Calculated properties

Cd3ZnSe4 (P-43m, #215); AM05; K0 58 GPa
MoTiGe2Si2 (F222, #22); r²SCAN; computed bandgap 0.00 eV
In3ScO6 (Cm, #8); SevenNet-l3i5 (machine-learned potential) (remark: without LO-TO splitting); highest-frequency Γ mode without LO–TO splitting 616 cm^-1
D03 GaFe3; LDA; DOS within ~0.2 eV of EF 0.946 states/eV per atom; average electron speed at the Fermi level 2.616 10⁵ m/s; degree of spin polarisation around EF -46.78 %; maximum local spin moment 2.465 μB; vs measured: ordered moment = 1.5 μB (for Fe, 298 K, site A)
FeNiBr4 (C2/m); rev-vdW-DF2; average nearest-neighbor distance at the 3-coordinate Br site 2.571 Å
TiZrHfTe6 (P3m1, #156); optB88-vdW; DOS within ~0.2 eV of EF 0.346 states/eV per atom
PdIrGe (P4/nmm); GGA-PBE; ρλ product along [001] 12.98 10⁻¹⁶ Ω m²
Co3NiSi4 (R3), at 4 GPa; GGA-PBE; volumetric strain -1.792 %
Ti5Ge3 (P63/mcm); GGA-PBEsol; DOS within ~0.4 eV of EF 0.727 states/eV per atom
Pb2TeS (P4/mmm, #123), under +1.8% shear between [110] and [001]; GGA-PBEsol; E(ε) − E(0) 0.371 meV atom⁻¹; shear stress 0.277 GPa
PtVTe4 (P2/m, #10), under +4.5% shear between [100] and [010]; optB88-vdW; DOS within ~0.2 eV of EF 0.617 states/eV per atom; degree of spin polarisation around EF 48.96 %; maximum local spin moment 1.840 μB
Fe2Mn (C2/m, #12); GGA-PBEsol; volume per atom 10.5 Å³/atom
NbW3Se8 (Pm); GGA-PBEsol; DOS within ~0.4 eV of EF 0.358 states/eV per atom
TaNbP2 (Pmm2), -3% biaxial strain in the (001) plane; GGA-PBEsol; cell parameter a 3.216 Å; unit-cell parameter b 3.217 Å; unit-cell parameter c 11.64 Å; density 9.257 g/cc; mean nearest-neighbour (NN) spacing 2.484 Å; shortest center-to-vertex distance in the P coordination polyhedron 2.481 Å
InSc2BN4 (P3m1, #156); GGA-PBEsol; electron effective mass m* 0.23 m₀
BaSrTi2O6 (Amm2), +4.5% biaxial strain in the (001) plane, other dimensions held; GGA-PBE; mean nearest-neighbour (NN) spacing 2.062 Å; shortest center-to-vertex distance in the Ba coordination polyhedron 2.761 Å; first-shell Ba bond distance (max.) 3.032 Å
AlYO3 (R-3c, #167), +0.5% uniaxial deformation along [0001]; GGA-PBE; volume per atom 10.4 Å³/atom; vs measured: unstrained AlYO3 (P63/mmc): volume = 12.34 Å³/atom (diffraction)
Zn4S2SeTe (Pmm2, #25), -3% isotropic strain within the (010) plane; GGA-PBEsol; softest optical mode frequency at q = 0 (negative if unstable) 38.79 cm^-1
Pb2HfZr (Pmma, #51); LDA; density 12.64 g/cc; mean nearest-neighbour (NN) spacing 2.963 Å; cell parameter a 8.401 Å; unit-cell parameter b 4.178 Å; unit-cell parameter c 5.123 Å; average nearest-neighbor distance at the 12-coordinate Hf site 3.193 Å
ZnAg2SiSe4 (P1, #1); GGA-PBE; ΔE relative to the I-4 configuration 33.46 meV atom⁻¹
HgBaO2 (R-3m, #166); GGA-PBE; shear modulus (VRH average) 8.37 GPa; VRH Young's modulus 23.78 GPa; elastic tensor component C11 61.89 GPa; elastic tensor component C12 31.44 GPa; elastic tensor component C13 40.31 GPa
W2S3Se (Cm, #8), +1% isotropic strain within the (100) plane; PBE0; computed smallest valence-to-conduction band gap at the same k-point 2.772 eV
Cd5S3Se2 (R3m, #160), +1% isotropic strain within the (0001) plane; PET-MAD-S 1.6 (machine-learned potential); E(ε) − E(0) 1.526 meV atom⁻¹; ⟨σ∥⟩ (tension positive) 0.893 GPa
TiNb2TaC4 (P2/m); r²SCAN (remark: without LO-TO splitting); highest-frequency Γ mode without LO–TO splitting 716 cm^-1